DFT results

According to r²SCAN, Al2Ba3Sn2 (Immm, orthorhombic) ((001) in-plane biaxial strain of +0.8%) has a unit-cell edge length a of 4.649 Å, a unit-cell edge length b of 5.321 Å, a lattice constant c of 20.61 Å, a mass per unit volume of 4.582 g/cm3, an average distance from each atom to its closest neighbor of 3.096 Å and a min. Al–1NN distance of 2.545 Å. In experiments on Al2Ba3Sn2 (Immm), a = 4.594, b = 5.23, c = 20.634 Å (diffraction, on the paper's own axes).

According to GGA-PBE, Cd2AsCl (P3m1) (+1% biaxial strain in the (0001) plane) has a unit-cell edge length a of 4.549 Å, a lattice constant c of 7.003 Å, a mass per unit volume of 4.436 g/cm3, an average distance from each atom to its closest neighbor of 2.657 Å, a min. Cd–1NN distance of 2.570 Å and a longest Cd bond length in the first coordination shell of 2.855 Å.